Pd₂Ru₅ [R-3m] by r2SCAN -> shear modulus 121 GPa, elastic modulus (E) 318 GPa
InLaMg [P-62m] by r2SCAN -> shear modulus 34 GPa, elastic modulus (E) 84 GPa
Ca3Lu2Ge5 [Pbcm], (110) surface by r2SCAN -> E_vac − E_F 3.20 eV
LiAc2NbO6 [P21/c] by G₀W₀@r2SCAN (with r2SCAN's spin-orbit coupling added) -> smallest direct bandgap in single-shot GW (G₀W₀) with spin–orbit effects 5.60 eV, calculated G0W0+SOC direct–fundamental gap difference 0.07 eV
Dy₃Se₆Y [R-3] by r2SCAN (remark: 4f moments left out) -> net magnetization 0.00 μ_B/atom
Al₂HfO₅ [Cmcm] by HSE06 -> calculated energy gap 6.82 eV
(301) lead selenate surface [I4₁/amd] by r2SCAN+rVV10 -> surface energy γ 0.41 J m-2
MgO₃Zn₂ [P6₁] by HSE06 -> calculated lowest direct bandgap 3.36 eV [experiment: MgO3Zn2 (alloy, P63mc): band gap = 3.99 eV (film, optical transmission)]
(013) CuNiSb₂ surface [Pmma], no spin by r2SCAN -> surface energy γ 0.74 J m-2
(211) Be₁₂Se₁₅Zn₄ surface [I-43m] by r2SCAN+rVV10 -> surface energy γ 0.95 J m-2
dihafnium nitride [P-3m1] by r2SCAN -> net magnetization 0.00 μ_B/atom
ordered CsI₀.₁Cl₀.₉ [P4/mmm] by r2SCAN+rVV10 -> calculated density 4.18 g/cm3, energy above the lowest-energy combination of other phases 8 meV/atom, cohesive energy of the solid 3.33 eV/atom